How well do first-principles methods describe C8H12O4 (P-1)?

Volume
- lab: 9.38 Å³/atom (diffraction)
- lab: 8.70 Å³/atom (296 K, diffraction)
- calculated, r2SCAN+rVV10: 8.11 Å³/atom